DFT (PBEsol) predicts that Y₅Ni₈Rh₄ (I4̄m2, #119) has a bulk modulus of 140 GPa.
DFT (r2SCAN) gives Ba₃Ta₄O₁₂ (Im3̄m, #229) a bulk modulus of 204 GPa.
DFT (r2SCAN) predicts that Pd₉Au₂Hg₂InSb₂ (Cmmm, #65) has a bulk modulus of 133 GPa.
DFT (r2SCAN) gives YRhWO₆ (Pna2₁, #33) a bulk modulus of 181 GPa.
r²SCAN+U+rVV10 gives Fe₂O(NO₃)₄ (C2, #5) a bulk modulus of 29 GPa.
r²SCAN+U+rVV10 gives CuGeSiO₅ (P2₁/m, #11) a bulk modulus of 55 GPa.
r²SCAN+U predicts that Ac3FeAl2O9 (P-3m1) has a bulk modulus of 196 GPa.
DFT (r2SCAN) predicts that Ti₄SnO₁₀ (P1̄, #2) has a bulk modulus of 196 GPa.
DFT (r2SCAN) predicts that Ta₂Au₂C (P3̄m1, #164) has a bulk modulus of 195 GPa.
DFT (r2SCAN) gives AcCu₂Si₂ (I4/mmm, #139) a bulk modulus of 105 GPa.
DFT (r2SCAN) gives Mg₃HfTi₅O₃N₆ (C2/m, #12) a bulk modulus of 235 GPa.
DFT (r2SCAN) gives copper monoiodide (P3̄m1, #164) a bulk modulus of 17 GPa. When CuI (F-43m) is measured, the bulk modulus is 36.6 GPa (powder, high-pressure neutron diffraction).
r²SCAN+rVV10 gives MgAl₄As₄Te (Pmn2₁, #31) a bulk modulus of 67 GPa.
DFT (r2SCAN) gives YIrSi (Pnma, #62) a bulk modulus of 152 GPa.
r²SCAN+rVV10 gives Cs₄PtSn₉ (P2/c, #13) a bulk modulus of 11 GPa.
r²SCAN+rVV10 gives Nb₃Cl₇ (Cmce, #64) a bulk modulus of 32 GPa.